At the r2SCAN level, cubic ScCl2 (scandium(II) chloride) (Fm-3m) shows a calculated band gap of 0.0 eV.
According to PET-OMAD-S (machine-learned potential), trigonal CdCu3S2Se2 (P3m1) has an elastic constant C44 of 7.94 GPa.
At the PBE level, trigonal Ge2Se2SnTe (P3m1) (uniaxial strain ∥ [11-20]: +1.5%, transverse dimensions constant) shows an energy relative to the unstrained cell of 1.372 meV/atom and a uniaxial stress, positive in tension of 1.185 GPa.
According to PBE, chalcopyrite lithium selenoindate (I-42d) has a calculated band gap of 1.6 eV. In experiments on LiInSe2 (Pna21), the band gap is 2.83 eV (300 K, UV-vis-NIR transmission).
At the PBEsol level, trigonal Cl6GaLiNi (P-31c) (remark: not the ground state) shows a net moment of 0.2 μB/atom.
According to PBEsol, orthorhombic GeSi5 (Imm2) (applied [100]–[001] shear of +2.4%) has a hole mass (harmonic mean over directions) of 0.204 m_e, an energy relative to the unstrained cell of 2.637 meV/atom and a shear stress of 1.714 GPa.
According to GW (G0W0@PBEsol), monoclinic GeHfO8SnZr (Pm) (-0.5% uniaxial deformation along [001]) has a calculated smallest direct gap of 3.824 eV.
According to PBEsol, rhombohedral CGeHfSn (R3m) has a volume of 20 Å³/atom.
At the LDA level, trigonal ordered Cd0.5Hg0.5Te (P3m1) shows an elastic constant C44 of 11.86 GPa, a Poisson's ratio (Hill average) of 0.358, a longitudinal speed of sound in a polycrystal of 3.034 km/s, a transverse speed of sound in a polycrystal of 1.429 km/s and an elastic Debye temperature of 148.1 K.
At the PET-MAD-S 1.6+D3(BJ) (machine-learned potential) level, ZnO (F-43m) (+1.6% uniaxial strain along [111]) (remark: without LO-TO splitting) shows a top optical phonon of 396 cm-1. As measured, unstrained ZnO (P63mc) has a highest zone-centre phonon of 551.7 cm⁻¹ (single crystal, 10 K, inelastic neutron scattering).
At the vdW-DF2 level, tetragonal IrNa8O8Pt (P4/m) (remark: doubtful: a missing or small moment may come from starting with too little spin, or none) shows a density of states within about 0.4 eV of the Fermi level of 0.745 states/eV per atom.
According to PBE, rhombohedral CoMnO2 (R-3m) has a volume of 10 Å³/atom.
According to LDA, cubic Zr3N4 (trizirconium tetranitride) (I-43d) (remark: doubtful: it includes the strain energy of another functional's geometry) has an energy of formation of -1.6 eV/atom.
According to PBE, Hf4CNS2 (P312) has a volume of 15 Å³/atom.
At the PET-MAD-S 1.6 (machine-learned potential) level, cubic SrSi2 (strontium disilicide) (P4_332) shows a volume of 23 Å³/atom. Measurements on it find a volume of 23.26 Å³/atom (diffraction).
At the PET-OMat-S (machine-learned potential) level, orthorhombic CoGeNiSi (Pmm2) (remark: doubtful: it relaxed to a cell whose proportions differ from the given one's by over 8%) shows an energy of formation of -0.3 eV/atom.
At the r2SCAN level, monoclinic C3Ge3HfSi5 (Pm) (remark: doubtful: it includes the strain energy of another functional's geometry) shows an energy of formation of 0.2 eV/atom.
At the PBEsol level, tetragonal Ag2NiSn (P4/nmm) shows a volume of 16 Å³/atom.
At the r2SCAN level, Ga4PAs2Sb (Pmm2) (remark: doubtful: it includes the strain energy of another functional's geometry) shows an energy of formation of -0.4 eV/atom.
At the PET-OMAD-S (machine-learned potential) level, orthorhombic CTaTi (Imma) (biaxially strained by +0.75% in the (001) plane) shows a volume of 13 Å³/atom.
According to SevenNet-0 (machine-learned potential), NiZnTe2 (R3m) has an energy of formation of -0.3 eV/atom.
According to GW (G0W0@PBE), orthorhombic ordered Sn0.5Si0.5O2 (Cmmm) ((010) biaxial strain, ε_∥ = +1.5%, ε_⊥ = 0) has a calculated band gap of 3.6 eV.
At the PET-OMat-S (machine-learned potential) level, ZrWN2 (P4/mmm) shows an energy of formation of -0.8 eV/atom.
According to r2SCAN, a 2D slab of MoTe2 (molybdenum(IV) telluride) has an ionization energy of 5.1 eV.
At the r2SCAN level, trigonal Al2Si2Sr (P-3m1) (at 2 GPa) shows a volume of 22 Å³/atom.
According to WC, monoclinic Co2Fe3Pd5 (C2/m) (biaxially strained by +1.6% in the (100) plane) has a calculated band gap of 0.0 eV.
According to MS2, w-boron nitride (remark: doubtful: it includes the strain energy of another functional's geometry) has an energy of formation of -1.3 eV/atom. In the lab, it shows a formation enthalpy of -1.36 eV/atom (w-BN (wurtzitic), 298 K, derived from measured w-BN to h-BN transformation enthalpy, differential scanning calorimetry).
According to PBE, monoclinic H2KO3PS (Cm) (biaxially strained by +1% in the (100) plane) has a volume of 15 Å³/atom. Measurements on unstrained H2KO3PS (Cm) find a volume of 14.40 Å³/atom (293 K, diffraction).
At the PW91 level, Cs4BiTaCl12 (P-3m1) shows an energy of formation of -1.9 eV/atom.
According to SCAN, 3C-metallic silver has a volume of 17 Å³/atom. When Ag (Fm-3m) is measured, the volume is 16.87 Å³/atom (diffraction).
According to optB88-vdW, AlInGa2Sb4 (P222) has a calculated band gap of 0.0 eV.
According to PBE, TaTiSi2 (R-3m) has a volume of 17 Å³/atom.